First-principles data

Compound	Symmetry	System	Method	Atomic volume [Å³/atom]	experimental value
rock-salt ScN	-	(111)-plane biaxial strain: +2%	PBE	11.9	unstrained ScN (Fm-3m): volume 10.94 Å³/atom (diffraction)
LaAgO₂	R3̄m, rhombohedral	-	PBE+D3	19.7	-
LaGaSe₃	R3c, rhombohedral	-	PBE	32.5	-
Mg2STe	P3m1	+2% biaxial strain in the (0001) plane	SevenNet-0 (machine-learned potential)	28.9	-
SnZnSeTe	P3m1, trigonal	-	PBEsol	32.2	-
CuPt-ordered Ga₀.₅Al₀.₅As	R3m, rhombohedral	-4.5% [0001] uniaxial strain	PBEsol	22.4	-
MgHgZnSe₃	P3m1, trigonal	-	PBEsol	20.6	-
InSc₂N₃	P3m1, trigonal	-	PBEsol	14.6	-
TaVO₅	P2₁/m, monoclinic	P = 1.5 GPa	r2SCAN	12.8	TaVO5 (Pnma) at ambient pressure: volume 16.19 Å³/atom (diffraction)
TiSiC₂	P3m1, trigonal	-	PET-OMat-S (machine-learned potential)	11.4	-
Cs₄F₂ICl	P4/mnc, tetragonal	-	SevenNet-l3i5 (machine-learned potential)	39.2	-
CuSbCl₂I₂	P3m1, trigonal	P = 3 GPa	PBE+D3(BJ)	25.4	-
SiC	R3m, rhombohedral	-	rev-vdW-DF2	15.0	SiC (P3m1): volume 10.35 Å³/atom (diffraction)
ordered Sc₀.₈In₀.₂N	R3̄m, rhombohedral	-	PBEsol	11.4	-
Ga₅Al₂P₂As₅	R3m, rhombohedral	-1.5% [11̄00] uniaxial strain	GFN1-xTB (tight binding)	22.8	-
LiV₃Se₆	P3̄m1, trigonal	-	PBE+D3(BJ)	17.7	-